compound; space group; system; functional; remark; highest zone-center phonon [cm⁻¹]; experiment
titanium monoaluminide; P-6m2, No. 187; -3% biaxial (0001) strain at constant perpendicular cell length; EAM (force field); without LO-TO splitting; 303; -
MgZnO2; R-3m; -0.75% biaxial strain in the (0001) plane; rigid-ion Morse (force field); without LO-TO splitting; 714; -
Ca₂CdZnS₄; P4/mmm, No. 123; -; SevenNet-l3i5 (machine-learned potential); without LO-TO splitting; 290; -
SrMnSn2; I4/mmm; -; MACE-MPA-0 (machine-learned potential); "not the ground state; without LO-TO splitting"; 171; -
Cs₂Ag₂Br₅I; Fmm2, No. 42; -; PET-OMat-S (machine-learned potential); without LO-TO splitting; 210; -
HfTa3C4; Pm-3m; +3% biaxial strain in the (111) plane; DFT (r2SCAN); without LO-TO splitting; 627; -
gadolinium sesquioxide; P-3m1, No. 164; at the lattice parameters of La₂O₃; DFT (PBEsol); without LO-TO splitting; 419; unstrained Gd2O3 (Ia-3): highest zone-centre phonon 569 cm⁻¹ (powder, Raman)
ScInN₂; P-3m1, No. 164; uniaxial [0001] strain of +2.4%; DFT (PBE); without LO-TO splitting; 598; -
Sc₂AlN₃; I4/mmm, No. 139; +2.4% biaxial strain parallel to (110); DFT (PBE); without LO-TO splitting; 659; -
Cs₂LuTa₂O₈; P4/mmm, No. 123; -; SevenNet-0 (machine-learned potential); without LO-TO splitting; 851; -
Sr₂CP₂Cl₂; C2/m, No. 12; -2% biaxial strain parallel to (001); DFT (PBE); without LO-TO splitting; 1284; -
CsKClI; R3m, No. 160; applied [1-100]–[0001] shear of +2.25%; DFT (PBE); without LO-TO splitting; 113; -
ZrNbCN; P4/mmm, No. 123; uniaxial [001] strain of -1%; CHGNet 0.3.0 (machine-learned potential); without LO-TO splitting; 474; -
MgCo₂O₃; Cmc2₁, No. 36; -; rigid-ion Morse (force field); without LO-TO splitting; 646; -
zinc-blende indium monophosphide; F-43m, No. 216; -1.5% biaxial strain parallel to (001); PBE+D3(BJ); without LO-TO splitting; 305; unstrained InP (zinc blende (B3), F-43m): highest zone-centre phonon 306.9 cm⁻¹ (confocal micro-Raman)
NaCl-type caesium fluoride; -; -; DFT (LDA); without LO-TO splitting; 136; CsF (Fm-3m): highest zone-centre phonon 127 cm⁻¹ (film, far-infrared transmission)
wurtzite AlP; P63mc; -; DFT (PBEsol); without LO-TO splitting; 434; -
Zn₂SSe; Pmn2₁, No. 31; +0.8% biaxial strain parallel to (010); DFT (PBEsol); without LO-TO splitting; 314; -
GeSSe; P3m1; -; PBE+D3(BJ); without LO-TO splitting; 354; -
In₂GaAs₃; Imm2, No. 44; -; PBEsol+D3; without LO-TO splitting; 257; -
GeSi₂; Imma, No. 74; P = 4.5 GPa; DFT (PBEsol); without LO-TO splitting; 522; -
CdHgSSe; P3m1, No. 156; -3% biaxial strain parallel to (0001); optB88-vdW; without LO-TO splitting; 252; -
Co3Ni2Si10; C2/m; -; MACE-MPA-0 (machine-learned potential); without LO-TO splitting; 360; -
PbGeSiN₄; Pm, No. 6; -; PET-OMAD-S+D3(BJ) (machine-learned potential); without LO-TO splitting; 914; -